Calculated properties

r²SCAN run on rock-salt ZrC, +2.4% (110) biaxial strain, out-of-plane dimension fixed finished: density of states within about 0.2 eV of the Fermi level = 0.135 states/eV per atom, energy relative to the unstrained cell = 25.42 meV/atom, mean in-plane stress, positive in tension = 12.39 GPa
PET-OMat-S (machine-learned potential) run on ordered Hf0.5Zr0.5N in P4/mmm, no. 123, P4/mmm configuration, 67% heteroatomic pairs finished: energy relative to the P4mm order = 5.274 meV/atom
GGA-PBE run on ordered Sn0.25Si0.25Ge0.5 in Pm, no. 6, +1.5% (100) biaxial strain, out-of-plane dimension fixed finished: density of states within about 0.4 eV of the Fermi level = 0.082 states/eV per atom, energy relative to the unstrained cell = 4.815 meV/atom, mean in-plane stress, positive in tension = 1.966 GPa
r²SCAN run on TiAlO3 in R3c (remark: doubtful: it includes the strain energy of another functional's geometry) finished: energy of formation = -3.16 eV/atom
r²SCAN run on Re3SnC (rhenium tin carbide) in Pm-3m, no. 221 finished: volume = 14.2 Å³/atom
GGA-PBE run on SnO2 in C2/c finished: energy of formation = -1.38 eV/atom; vs lab value: SnO2 (tetragonal, P42/mnm): formation enthalpy = -580.7 kJ/mol (298 K)
PET-OMAD-S (machine-learned potential) run on AlBiScLaO6 in R3, no. 146, -2.4% strain applied along the [1-100] axis finished: volume = 12.9 Å³/atom
GGA-PBE run on Ag2PdBr4 in P4/mmm finished: volume = 27.7 Å³/atom
WC run on cubic Laves phase Al2Y finished: density of states within about 0.2 eV of the Fermi level = 0.597 states/eV per atom
PBE+U run on R-MnO2, biaxially strained by -1.5% in the (001) plane finished: net moment = 0.00 μB/atom
GGA-PBE run on intermetallic NiAgCu2In2 in P-6m2, no. 187, under 3 GPa pressure finished: volume = 15.8 Å³/atom
GW (G₀W₀@PBE) run on BeO (beryllium oxide) in P42/mnm, no. 136, biaxially strained by -1% in the (001) plane finished: calculated smallest direct gap = 10.12 eV; vs lab value: unstrained BeO (wurtzite, P63mc): band gap = 10.6 eV
r²SCAN run on TiRuWN3 (titanium ruthenium tungsten nitride) in Pm, no. 6 finished: volume = 10.2 Å³/atom
GGA-PBE run on BiSb3S6, sheet, in-plane uniaxial ε = +2%, ⊥ shortest lattice translation finished: transverse strain in the plane = -0.072 %
GGA-PBEsol run on ZnSe in Fm-3m finished: density of states within about 0.2 eV of the Fermi level = 0.343 states/eV per atom, mean Fermi velocity = 5.054 10⁵ m/s
GGA-PBE run on NiPtGeSi in Pm, no. 6, biaxially strained by +1.5% in the (001) plane finished: lattice constant a = 5.561 Å, lattice constant b = 3.605 Å, lattice constant c = 5.906 Å, density = 9.944 g/cm³, mean distance to the nearest neighbour = 2.390 Å, shortest distance from Pt to its first shell of neighbours = 2.449 Å
GGA-PBEsol run on Al3NPAs in Imm2, no. 44 finished: volume = 17.0 Å³/atom
r²SCAN+D3(BJ) run on Cu2Cd3Sn3O8 (copper cadmium tin oxide) in P4mm, no. 99 finished: density of states within about 0.4 eV of the Fermi level = 0.248 states/eV per atom, spin polarisation near the Fermi level = -4.64 %, largest spin moment on one atom = 0.142 μB
GGA-PBE run on Mg4SnSiO8 in P2/m finished: volume = 10.3 Å³/atom
GGA-PBEsol run on HfZr2C3 (hafnium zirconium carbide) in I4/mmm, no. 139, with the lattice vectors of HfTa2C3 finished: calculated band gap = 0.00 eV
SevenNet-0 (machine-learned potential) run on IrNi3Si4 in Pm finished: lowest optical phonon at the zone centre (negative if imaginary) = 101.2 cm⁻¹
GGA-PBE run on ReWS2Te2 in P-6m2, no. 187 (remark: doubtful: it includes the strain energy of another functional's geometry) finished: energy of formation = -0.11 eV/atom
PBE+U run on Co3VAlO6 (cobalt vanadium aluminum oxide) in Cm, no. 8 finished: lattice constant a = 5.466 Å, lattice constant b = 3.295 Å, lattice constant c = 14.09 Å, β of the conventional cell = 97.00 °
GGA-PBE run on Cd2SeTe in R3m, -1% biaxial strain in the (0001) plane finished: lowest optical phonon at the zone centre (negative if imaginary) = 31.02 cm⁻¹